Computed values

| crystal | space group | system | theory | remark | result | measured |
|---|---|---|---|---|---|---|
| HfZrSnSe6 | P312 | -1.5% biaxial strain in the (0001) plane | r²SCAN+D3(BJ) | - | lattice constant a 6.477 Å; c-axis lattice parameter 6.310 Å; mass density 6.246 g/cm3; mean nearest-neighbour distance 2.671 Å; smallest first-neighbour distance of zirconium 2.687 Å; maximum first-shell bond length around zirconium 2.687 Å | - |
| beta-white P | - | at 0.5 GPa | r²SCAN+D3(BJ) | - | lattice constant a 5.402 Å; unit cell dimension b 10.60 Å; c-axis lattice parameter 10.75 Å; mass density 2.079 g/cm3; mean nearest-neighbour distance 2.187 Å; smallest first-neighbour distance of phosphorus 2.184 Å | P (P-1): a = 5.479, b = 10.786, c = 10.962 Å (on the paper's own axes); P (white, β, P-1) at ambient pressure: density = 1.88 g/cm³ |
| trigonal GeSiC | No. 156 | -1% uniaxial strain along [0001] | r2SCAN meta-GGA | - | lattice constant a 3.356 Å; c-axis lattice parameter 8.586 Å; mass density 4.471 g/cm3; mean nearest-neighbour distance 1.962 Å; smallest first-neighbour distance of germanium 1.968 Å; maximum first-shell bond length around germanium 2.043 Å | - |
| orthorhombic CaZr₂TeO₈ | No. 65 | -3% biaxial strain in the (001) plane | HSE06 hybrid DFT | - | lattice constant a 6.541 Å; unit cell dimension b 6.669 Å; c-axis lattice parameter 6.727 Å; mass density 5.410 g/cm3; mean nearest-neighbour distance 1.962 Å; smallest first-neighbour distance of tellurium 1.896 Å | - |
| trigonal SrMn₂Sb₂ | No. 164 | -2% biaxial strain in the (0001) plane | GGA-PBEsol | not the ground state | lattice constant a 4.174 Å; c-axis lattice parameter 8.023 Å; mass density 6.050 g/cm3; mean nearest-neighbour distance 2.737 Å; smallest first-neighbour distance of strontium 3.265 Å; maximum first-shell bond length around strontium 3.265 Å | unstrained SrMn2Sb2 (P-3m1): a = 4.58, c = 7.73 Å (single crystal, 120 K, single-crystal XRD) |
| orthorhombic ordered Ga₀.₂₅Al₀.₇₅As₀.₇₅Sb₀.₂₅ | No. 25 | - | r2SCAN meta-GGA | - | lattice constant a 4.104 Å; unit cell dimension b 4.105 Å; c-axis lattice parameter 11.59 Å; mass density 4.228 g/cm3; mean nearest-neighbour distance 2.495 Å | - |
| InAlBP3 | Cm | - | HSE06 hybrid DFT | - | lattice constant a 12.44 Å; unit cell dimension b 3.670 Å; c-axis lattice parameter 5.416 Å; mass density 3.666 g/cm3; mean nearest-neighbour distance 2.149 Å; average distance from Al to its 4 nearest neighbors 2.353 Å | - |
| cubic Rb₂SrOsO₆ | No. 225 | - | r2SCAN meta-GGA | - | lattice constant a 8.632 Å; mass density 5.625 g/cm3; mean nearest-neighbour distance 2.155 Å | - |
| cubic Au₃Cu | No. 221 | - | r2SCAN meta-GGA | - | lattice constant a 4.011 Å; mass density 16.84 g/cm3; mean nearest-neighbour distance 2.836 Å | a = 4.088 Å (diffraction) |
| NaLa2TlTe4 | P2/m | - | HSE06 hybrid DFT | - | lattice constant a 8.056 Å; unit cell dimension b 4.652 Å; c-axis lattice parameter 8.314 Å; mass density 5.723 g/cm3; mean nearest-neighbour distance 3.276 Å; angle β between the conventional lattice vectors a and c 108.9 deg | - |
| hexagonal Sr₂NiCuSb₂ | No. 187 | +1.2% biaxial strain in the (0001) plane | r2SCAN meta-GGA | - | lattice constant a 4.459 Å; c-axis lattice parameter 9.113 Å; mass density 5.726 g/cm3; mean nearest-neighbour distance 2.852 Å; smallest first-neighbour distance of copper 2.574 Å; maximum first-shell bond length around copper 2.574 Å | - |
| trigonal ordered Sc₀.₂₅Al₀.₇₅N | No. 156 | +0.5% biaxial strain in the (0001) plane | r2SCAN meta-GGA | - | lattice constant a 3.211 Å; c-axis lattice parameter 10.24 Å; mass density 3.302 g/cm3; mean nearest-neighbour distance 1.913 Å; smallest first-neighbour distance of nitrogen 1.883 Å; maximum first-shell bond length around nitrogen 2.165 Å | - |
| hexagonal AgCuGa₂O₄ | No. 187 | at 1.5 GPa | HSE06 hybrid DFT | - | lattice constant a 2.978 Å; c-axis lattice parameter 11.88 Å; mass density 6.825 g/cm3; mean nearest-neighbour distance 1.949 Å; smallest first-neighbour distance of oxygen 1.849 Å; maximum first-shell bond length around oxygen 2.090 Å | - |
| tetragonal CaMgZn₂Al | No. 119 | - | r2SCAN meta-GGA | - | lattice constant a 4.282 Å; c-axis lattice parameter 11.23 Å; mass density 3.583 g/cm3; mean nearest-neighbour distance 2.697 Å; smallest first-neighbour distance of zinc 2.447 Å; maximum first-shell bond length around zinc 2.663 Å | - |
| La2Ni3Ge | P-6m2 | +1% biaxial strain in the (0001) plane | r2SCAN meta-GGA | - | lattice constant a 4.157 Å; c-axis lattice parameter 8.133 Å; mass density 7.184 g/cm3; mean nearest-neighbour distance 2.637 Å; smallest first-neighbour distance of lanthanum 3.112 Å; maximum first-shell bond length around lanthanum 3.180 Å | - |
| orthorhombic ordered Ga₀.₆In₀.₄As₀.₈Sb₀.₂ | No. 44 | - | r2SCAN meta-GGA | - | lattice constant a 4.184 Å; unit cell dimension b 4.198 Å; c-axis lattice parameter 29.82 Å; mass density 5.456 g/cm3; mean nearest-neighbour distance 2.546 Å | - |
| tetragonal HfNi₂Si₂ | No. 139 | at 10 GPa | r2SCAN meta-GGA | - | lattice constant a 3.655 Å; c-axis lattice parameter 9.520 Å; mass density 9.191 g/cm3; mean nearest-neighbour distance 2.336 Å | - |
| rhombohedral CsBiSe₂ | No. 160 | - | r2SCAN meta-GGA | - | lattice constant a 4.328 Å; c-axis lattice parameter 25.38 Å; mass density 6.046 g/cm3; mean nearest-neighbour distance 3.132 Å; average distance from Se to its 3 nearest neighbors 2.983 Å | - |
| rhombohedral ordered Sn₀.₂₅Si₀.₂₅Ge₀.₅ | No. 160 | at 2 GPa | r2SCAN meta-GGA | - | lattice constant a 4.082 Å; c-axis lattice parameter 20.11 Å; mass density 5.013 g/cm3; mean nearest-neighbour distance 2.439 Å; smallest first-neighbour distance of tin 2.555 Å; maximum first-shell bond length around tin 2.626 Å | - |
| rhombohedral BaIrF₆ | No. 166 | - | r2SCAN meta-GGA | - | lattice constant a 7.494 Å; c-axis lattice parameter 7.251 Å; mass density 6.266 g/cm3; mean nearest-neighbour distance 2.049 Å | - |
| rhombohedral Ca₂PdZn₃ | No. 166 | - | r2SCAN meta-GGA | - | lattice constant a 5.407 Å; c-axis lattice parameter 13.60 Å; mass density 5.535 g/cm3; mean nearest-neighbour distance 2.868 Å | - |
| tetragonal YScIn₂N₄ | No. 99 | -1% uniaxial strain along [001] | r2SCAN meta-GGA | - | lattice constant a 3.350 Å; c-axis lattice parameter 9.186 Å; mass density 6.757 g/cm3; mean nearest-neighbour distance 2.250 Å; smallest first-neighbour distance of nitrogen 2.214 Å; maximum first-shell bond length around nitrogen 2.442 Å | - |
| trigonal ordered In₀.₅Ga₁.₅NAs | No. 156 | - | r2SCAN meta-GGA | - | lattice constant a 3.649 Å; c-axis lattice parameter 12.31 Å; mass density 5.869 g/cm3; mean nearest-neighbour distance 2.160 Å | - |
| orthorhombic NaLi₂O₉ | No. 44 | - | r2SCAN meta-GGA | - | lattice constant a 5.054 Å; unit cell dimension b 8.687 Å; c-axis lattice parameter 5.662 Å; mass density 2.416 g/cm3; mean nearest-neighbour distance 1.553 Å | - |
| tetragonal MnAl₂Te₄ | No. 121 | - | HSE06 hybrid DFT | - | lattice constant a 5.957 Å; c-axis lattice parameter 12.66 Å; mass density 4.576 g/cm3; mean nearest-neighbour distance 2.658 Å; smallest first-neighbour distance of tellurium 2.642 Å; maximum first-shell bond length around tellurium 2.756 Å | - |
| tetragonal CuAgHgSnSe₄ | No. 82 | - | r2SCAN meta-GGA | - | lattice constant a 6.009 Å; c-axis lattice parameter 11.67 Å; mass density 6.356 g/cm3; mean nearest-neighbour distance 2.492 Å | - |
| rhombohedral ordered Hg₀.₂₅Zn₀.₇₅Te | No. 160 | - | HSE06 hybrid DFT | - | lattice constant a 4.417 Å; c-axis lattice parameter 43.39 Å; mass density 6.164 g/cm3; mean nearest-neighbour distance 2.680 Å | - |
| triclinic ordered Mo₀.₇₅W₀.₂₅O₃ | No. 1 | +1.5% biaxial strain in the (001) plane | r2SCAN meta-GGA | - | lattice constant a 5.220 Å; unit cell dimension b 5.355 Å; c-axis lattice parameter 7.695 Å; mass density 5.123 g/cm3; mean nearest-neighbour distance 1.759 Å; out-of-plane strain normal to (001) -1.218 % | - |
| WNi3Zn2 | P4/mmm | - | r2SCAN meta-GGA | - | lattice constant a 2.664 Å; c-axis lattice parameter 10.20 Å; mass density 11.25 g/cm3; mean nearest-neighbour distance 2.517 Å | - |
| rhombohedral ordered Cd₀.₆Zn₀.₄S₀.₈Se₀.₂ | No. 160 | - | HSE06 hybrid DFT | - | lattice constant a 4.053 Å; c-axis lattice parameter 50.30 Å; mass density 4.702 g/cm3; mean nearest-neighbour distance 2.450 Å | - |
| monoclinic Cd₄Hg₂Se₂TeS₃ | No. 5 | - | HSE06 hybrid DFT | - | lattice constant a 6.105 Å; unit cell dimension b 18.21 Å; c-axis lattice parameter 6.105 Å; mass density 6.030 g/cm3; mean nearest-neighbour distance 2.600 Å; angle β between the conventional lattice vectors a and c 90.04 deg | - |
| tetragonal CsAgPo | No. 129 | +1% biaxial strain in the (001) plane | HSE06 hybrid DFT | - | lattice constant a 5.247 Å; c-axis lattice parameter 8.551 Å; mass density 6.344 g/cm3; mean nearest-neighbour distance 3.308 Å; smallest first-neighbour distance of silver 3.051 Å; maximum first-shell bond length around silver 3.051 Å | - |